Simulation summary

MgTa2O6 (space group P42/mnm), Bi substituting for Mg, 1 in 4
functional: r2SCAN meta-GGA
calculated widest DOS gap near the Fermi level EF: 2.484 eV
calculated energy gap between occupied and unoccupied states: 0.000 eV
expt.: MgTa2O6 (P42/mnm): optical gap = 4.28 eV (at an unstated temperature, from the absorption edge in transmission, on a single crystal)

ordered ZnSe0.5Te0.5 (space group P3m1, no. 156)
functional: r2SCAN+D3(BJ)-ATM
calculated widest DOS gap near the Fermi level EF: 0.996 eV
calculated energy gap between occupied and unoccupied states: 0.996 eV
expt.: ZnSe0.5Te0.5 (alloy, F-43m): band gap = 2.3 eV

ScNiNO (space group Pmmm, no. 47)
functional: HISS
calculated widest DOS gap near the Fermi level EF: 2.807 eV
calculated energy gap between occupied and unoccupied states: 2.807 eV
largest on-site spin moment: 1.696 μB

silver(III) oxide (space group Fdd2, no. 43), selenium-for-silver substitution, dopant: Se, 8.33%
functional: MGGAC
calculated widest DOS gap near the Fermi level EF: 0.487 eV
calculated energy gap between occupied and unoccupied states: 0.000 eV